Calculated properties

- tetragonal barium metatitanate, (100) plane strained biaxially by +1%: GW (G0W0@PBE) theoretical smallest direct gap 3.870 eV [measured: unstrained BaTiO3 (P4mm): smallest direct gap = 3.05 eV (298 K, optical absorption)]
- 10H-ZnS (P63mc), +1.2% uniaxial strain along [0001]: LDA theoretical smallest direct gap 1.984 eV [measured: unstrained ZnS (β, F-43m): band gap = 3.54 eV (300 K)]
- LaOH (Fddd), at 3 GPa: HSE06 theoretical smallest direct gap 3.314 eV
- cadmium lead telluride CdPbTe₂ (P3m1), with the lattice vectors of CdHgTe₂: r2SCAN (remark: doubtful: the gap is so narrow that the bands may be crossed or inverted) theoretical smallest direct gap 1.280 eV
- In2AlSb3 (P3m1): PBEsol (remark: doubtful: the gap is so narrow that the bands may be crossed or inverted) theoretical smallest direct gap 0.126 eV
- La2Zr2O7 (Fd-3m), +3% uniaxial strain along [001]: HSE06 theoretical smallest direct gap 5.507 eV
- strontium indium phosphide SrIn₂P₂ (P6₃/mmc): HSE06@PBE theoretical smallest direct gap 1.013 eV
- In₂BAlN₄ (I-4), (001) plane strained biaxially by +1%: HSE06 theoretical smallest direct gap 2.531 eV
- ZrSSe, sheet, +2% biaxial strain in its plane: LDA (VWN) theoretical smallest direct gap 1.194 eV
- cerium zirconium oxide Ce₃ZrO₈ (C2/c): r2SCAN0 theoretical smallest direct gap 4.723 eV
- magnesium germanium nitride (MgGeN₂) (P3m1): PBEsol theoretical smallest direct gap 0.191 eV [measured: MgGeN2 (Pna21): band gap = 4.28 eV (film, optical transmittance)]
- TiSiN2O (Cc), +1.2% biaxial strain in the (001) plane: HSE06+D3(BJ) theoretical smallest direct gap 3.734 eV
- tetragonal bismuth(III) oxybromide, under uniaxial strain of +0.75% in the [100] direction: HSE03 theoretical smallest direct gap 3.035 eV [measured: unstrained BiOBr (P4/nmm): smallest direct gap = 3.0 eV (293 K, optical absorption)]
- wurtzite cadmium(II) telluride, biaxially strained by +3% in the (0001) plane, cell otherwise fixed: HSE06@PBE theoretical smallest direct gap 1.068 eV [measured: CdTe (P63mc): band gap = 1.47 eV (film, UV-Vis absorption)]
- natisite-type lithium titanosilicate, (001) plane strained biaxially by -0.75%: PBEsol theoretical smallest direct gap 3.691 eV
- rock-salt magnesium selenide (Fm-3m): HSE06@PBE theoretical smallest direct gap 3.599 eV [measured: MgSe (zinc blende, F-43m): band gap = 4.05 eV (300 K)]
- ordered W₀.₂₅Mo₀.₇₅S₂ (Imm2): optB88-vdW theoretical smallest direct gap 1.491 eV
- GaAlBN₃ (P3m1), at 12 GPa: GW (G0W0@PBE) theoretical smallest direct gap 5.174 eV
- gamma-GaSe (R3m), +2% biaxial strain in the (0001) plane: PBE0@PBE (remark: doubtful: the step to a band edge, which was taken from another method's bands, may not hold here) theoretical smallest direct gap 1.205 eV [measured: unstrained GaSe (R3m): band gap = 2.0 eV]
- Sc2Te3, sheet: PBEsol theoretical smallest direct gap 0.986 eV
- BiCuSeO (P4/nmm): LDA theoretical smallest direct gap 0.341 eV
- O1-nickel(IV) oxide (P-3m1), (0001) plane strained biaxially by +0.5%: PBE0 theoretical smallest direct gap 3.095 eV
- ordered Ga₀.₅Al₀.₅N (P3m1), (0001) plane strained biaxially by +1%: HSE06@PBE theoretical smallest direct gap 3.814 eV
- ordered NaTa₀.₅Nb₀.₅O₃ (P4/mmm), (001) plane strained biaxially by -4.5%: optB88-vdW theoretical smallest direct gap 2.256 eV